Computed values

* RuCoNi2Si8 (R-3m), under 3 GPa: GFN1-xTB (tight binding) volume 14.5 Å³ per atom
* La4Pd3Li (Pmm2), lattice parameters set to La4Au3Li values: r²SCAN mean distance to the nearest neighbour 3.036 Å, mean distance from the Pd site to its 9 nearest neighbours 3.161 Å
* CaSiOSe2 (P212121): r²SCAN calculated smallest direct gap 3.787 eV
* SrP (P63/mmc), starting prototype: NiAs: HSE06 (remark: doubtful: it includes the strain energy of another functional's geometry) energy relative to the C2/m structure 347.4 meV/atom
* Ru3NiAl4 (Cmmm): r2SCAN-L density of states within about 0.2 eV of the Fermi level 0.516 states/eV per atom
* Na2SiSTe2 (I4mm): PBEsol energy of formation -0.51 eV per atom
* Hg3ZnS2Se2 (Cmm2): HSE06 calculated band gap 0.66 eV
* AuCu2Ag (I-4m2): PBEsol lowest optical phonon at the zone centre (negative if imaginary) 116.6 cm⁻¹
* Gd2Sn2O7 (C2/m): rigid-ion Morse (force field) shear modulus (Hill average) 33.40 GPa, Young's modulus (Hill average) 89.37 GPa, Poisson's ratio (Hill average) 0.338, longitudinal speed of sound in a polycrystal 4.740 km/s, transverse speed of sound in a polycrystal 2.347 km/s, elastic Debye temperature 307.9 K
* MgCd2Te3 (C2), shear strain of +1.5% between the [100] and [010] directions: r²SCAN mean electron mass 0.11 electron masses
* Nb2FeNi9 (P4/mmm): PBEsol net moment 0.35 μB per atom
* ZrNb3O6 (R-3): GW (G0W0@PBEsol) calculated band gap 1.81 eV
* Hf3SnSi (Cmmm): PET-OMat-S (machine-learned potential) (remark: without LO-TO splitting) top optical phonon 335 cm⁻¹
* TaSe5 (Cmcm), -1% biaxial strain in the (100) plane: r2SCAN+D3(BJ) lattice constant a 3.532 Å, lattice constant b 13.31 Å, lattice constant c 12.42 Å, density 6.551 g/cm³, mean distance to the nearest neighbour 2.521 Å, shortest distance from Ta to its first shell of neighbours 2.607 Å
* Sr2Cu2ZrSe5 (C2/m), +3% uniaxial strain along [010]: SevenNet-l3i5 (machine-learned potential) energy relative to the unstrained cell 5.265 meV/atom, uniaxial stress, positive in tension 2.356 GPa
* BaPdO3 (P63/mmc): PBEsol energy of formation -1.54 eV per atom
* Ti3VMoN5 (R3m): PBEsol density of states within about 0.2 eV of the Fermi level 0.515 states/eV per atom
* Li3SbS3 (R-3), -1% biaxial strain in the (0001) plane: MACE-MPA-0 (machine-learned potential) volume 20.4 Å³ per atom
* Ti3FeTe6 (R-3): PBEsol bulk modulus 70 GPa
* ScMnGe (Pnma): r²SCAN density of states within about 0.4 eV of the Fermi level 0.642 states/eV per atom, largest spin moment on one atom 3.348 μB
* CsScH2P2O8 (P21/c): MACE-MPA-0 (machine-learned potential) volume 13.6 Å³ per atom [observed: volume = 12.88 Å³/atom (295 K, diffraction)]
* Mg2Zn4Se5Te (Cm), -1% (100) biaxial strain: r²SCAN calculated smallest direct gap 1.581 eV
* NiAg2Cu4 (R3m): EAM (force field) (remark: without LO-TO splitting) top optical phonon 261 cm⁻¹
* D022 VAl3 (I4/mmm), +2% biaxial strain in the (110) plane, other dimensions held: MACE-MPA-0 (machine-learned potential) energy relative to the unstrained cell 11.33 meV/atom, mean in-plane stress, positive in tension 6.104 GPa